We ran HSE06@PBE on a Ga-for-Al substitution (6-fold site) in θ-Al₂O₃ (1 out of 12) and found that its calculated largest gap near E_F is 5.937 eV and its calculated energy separation between the highest filled and lowest empty states is 5.937 eV. In experiments on undoped Al2O3 (θ, C2/m), the band gap is 7.4 eV.

When HfZr2N3 (Cm) is calculated with r²SCAN, the electronic DOS in a window of about ±0.4 eV centered on the Fermi energy is 0.245 states/eV per atom.

We ran MACE-MPA-0 (machine-learned potential) on the (100) face of lithium titanium oxide LiTiO₂ (I4₁/amd) (10.2 Å thick film) and found that its surface formation energy is 0.64 J m⁻².

When Mg3Zn3Se5O (R3) is calculated with HSEsol, the calculated largest gap near E_F is 2.367 eV and the calculated energy separation between the highest filled and lowest empty states is 2.367 eV.

When the (10-10) surface of wurtzite ZnO (P63mc) (8.5 Å film) is calculated with PBEsol, the ionization energy is 5.90 eV. In the lab, the (10-10) surface of ZnO (P63mc) shows an ionisation energy of 7.82 eV ((10-10) face).

When the lanthanum niobium oxide La₃NbO₇ (Cmcm) is calculated with LDA, the average volume per atom is 14.2 Å3/atom. Experiment gives La3NbO7 (Cmcm) a volume of 15.01 Å³/atom (diffraction).

When the (0001) face of tistarite (Ti₂O₃) (9.3 Å thick film) is calculated with PBE, the average nearest-neighbor distance is 1.946 Å, the height difference between the highest and lowest nuclei in the film is 8.002 Å and the shortest nearest-neighbor distance is 1.833 Å.

When a neutral As vacancy (site 2 of 5) in GaAl4As5 (Cm) (30-atom cell, from the pure elements) is calculated with PBEsol (remark: doubtful: it includes the strain energy of another functional's geometry), the formation energy E_f is 3.86 eV.

When MgZnHgTe3 (Imm2) is calculated with PBEsol, the calculated E_gap is 0.67 eV.

When a delta-WN(112̄0) slab (7.2 Å thick film) is calculated with r²SCAN, the DOS at the Fermi level is 0.497 states/eV per atom.

We ran PBE on an intermetallic PdPt₂Ni(110) slab (Pmmm) (8.9 Å thick film) and found that its average nearest-neighbor distance is 2.666 Å, its height difference between the highest and lowest nuclei in the film is 6.856 Å and its shortest nearest-neighbor distance is 2.622 Å.

We ran MACE-MPA-0 (machine-learned potential) on an anatase IrO₂(001) slab (4.8 Å thick film) and found that its surface formation energy is 1.22 J m⁻².

When a Ca₂Zn₂S₃Se(112̄0) slab (P3m1) (8.3 Å thick film) is calculated with LDA, the conduction band minimum below the vacuum level is 3.17 eV.

When a neutral Ti vacancy defect in TiSi2-type TiGe₂ (36-atom simulation cell) is calculated with r²SCAN, the electronic DOS in a window of about ±0.4 eV centered on the Fermi energy is 0.423 states/eV per atom.

We ran PBE on the (001) surface of orthorhombic TiNiSi (Pnma) (3.5 Å film) and found that its surface formation energy is 2.29 J m⁻².

When a neutral Ge vacancy (site 3 of 3) in Sn5SiGe6 (P31m) (36-atom cell) is calculated with r²SCAN, the calculated energy separation between the highest filled and lowest empty states is 0.000 eV.